Calculated properties

CoAg (P-6m2); EAM (force field); modulus of rigidity (Hill average) 45.85 GPa; Young's modulus (Voigt–Reuss–Hill average) 124.3 GPa; elastic constant C11 225.9 GPa; elastic constant C12 130.1 GPa; elastic constant C13 95.94 GPa; elastic constant C33 202.2 GPa
AgNO₃ (lunar caustic) (R3c); DFT (PBEsol); V/N 13 Å3/atom; vs lab value: AgNO3 (Pbca): volume = 12.97 Å³/atom (diffraction)
NaSr₂SiI (P4mm), +2% uniaxial strain along [001]; DFT (r2SCAN); lowest ω_opt(Γ) (< 0 if imaginary) 45.38 cm^-1
CuAlO₂ (copper aluminum dioxide) (P4mm); DFT (PBE); ΔEf -1.3 eV/atom
cubic perovskite lead(II) zirconate, at 8 GPa; HSE06@PBE; computed band gap 3.5 eV
WTaRh₃Al₇ (P312); PET-OMAD-S (machine-learned potential); ΔEf -0.4 eV/atom
BiSbTe₃ (R3m); r2SCAN+rVV10; computed lowest direct band-gap energy E_dir 0.475 eV
tetragonal barium metatitanate, at 7.5 GPa; GW (G0W0@PBE); computed band gap 3.3 eV; vs lab value: BaTiO3 (P4mm) at ambient pressure: band gap = 3.1 eV (bulk)
Ni₃Ag₃GaBi (Pmm2), at 2.5 GPa; TPSS; N(E) within ~0.2 eV of EF 0.532 states/eV per atom
ordered CdS₀.₅Se₀.₅ (P-6m2), +2.4% biaxial strain in the (0001) plane, other dimensions held; SevenNet-0 (machine-learned potential) (remark: without LO-TO splitting); maximum zone-center phonon frequency (no LO-TO splitting) 202 cm^-1
CuPt-ordered InP₀.₅As₀.₅ (R3m), +0.5% uniaxial strain along [0001]; DFT (PBEsol); cell parameter a 4.226 Å; unit-cell edge length c 20.84 Å; theoretical density 5.185 g/cm³; mean distance to the closest neighbouring atom 2.574 Å; shortest P–neighbor distance in the first coordination shell 2.554 Å; longest P–X distance (X = first-shell neighbor) 2.574 Å
ε-Ti2N (P42/mnm); DFT (LDA); V/N 12 Å3/atom; vs lab value: volume = 12.37 Å³/atom (diffraction)
ScYO₃ (R-3); DFT (r2SCAN); ΔEf -3.8 eV/atom
perovskite KNiF3 (Pm-3m), -0.8% biaxial strain in the (001) plane; RPBE (remark: doubtful); strain energy 0.782 meV per atom; average of the two in-plane principal stresses (tension taken as positive) -1.122 GPa
Ga4SeS3 (P3m1), -2.4% uniaxial strain along [1-100]; PBE+D3(BJ); strain energy 4.205 meV per atom; σ_uniaxial (tensile > 0) -2.382 GPa
La₂PtTiO₆ (P4/mmm), at 6 GPa; DFT (PBEsol); V/N 12 Å3/atom
GeCTe4 (Cc); MACE-MPA-0 (machine-learned potential); ΔEf 0.5 eV/atom
Nb3RuN4 (P3m1), +1.5% biaxial strain in the (0001) plane; DFT (PBEsol); ε⊥ (normal to the (0001) plane) -1.636 %
SnSi7C8 (P3m1), -1.6% biaxial strain in the (0001) plane; DFT (r2SCAN); cell parameter a 3.087 Å; unit-cell edge length c 20.71 Å; theoretical density 3.996 g/cm³; mean distance to the closest neighbouring atom 1.889 Å; shortest C–neighbor distance in the first coordination shell 1.839 Å; longest C–X distance (X = first-shell neighbor) 2.029 Å
ZrPdNi₂Si₄ (Pm); DFT (PBEsol); shortest Zr–neighbor distance in the first coordination shell 2.660 Å; longest Zr–X distance (X = first-shell neighbor) 3.314 Å
VWO₅ (I4mm), at 7.5 GPa; CHGNet 0.3.0 (machine-learned potential) (remark: doubtful: it relaxed to a cell whose proportions differ from the given one's by over 8%); V/N 16 Å3/atom
ordered Hf₀.₅Zr₀.₅Cl₄ (P2); PBE+D3(BJ); static relative permittivity 6
NbTiSiGe (Pmmm), at 10 GPa; optB88-vdW; V/N 15 Å3/atom
Pb2ZrTiO6 (Pmm2), +2% biaxial strain in the (010) plane; PET-OMAD-S+D3(BJ) (machine-learned potential); V/N 14 Å3/atom